Simulation summary

Be (P63/mmc) by optB88-vdW -> c$_{33}$ 375 GPa, c$_{44}$ 167 GPa, c$_{66}$ 139 GPa [measured: C33 340.4 GPa (hexagonal, single crystal, 225 K), C44 162.5 GPa (hcp, single crystal), C66 132.8 GPa]
Ti4Ni2O (Fd-3m) by RPBE -> site-resolved spin magnetic moment of Ti 0.18 μ_B, site-resolved spin magnetic moment of Ni 0.09 μ_B
cobalt carbonate (CoCO$_3$) (R$\bar{3}$c) by BEEF-vdW -> a 4.723 Å, cell length c 15.194 Å [measured: a = 4.662, c = 14.963 Å (diffraction)]
FeB-type lanthanum monosilicide (Pnma) by HSE -> V/N 25.6 Å³/atom [measured: volume 25.16 Å³/atom (diffraction)]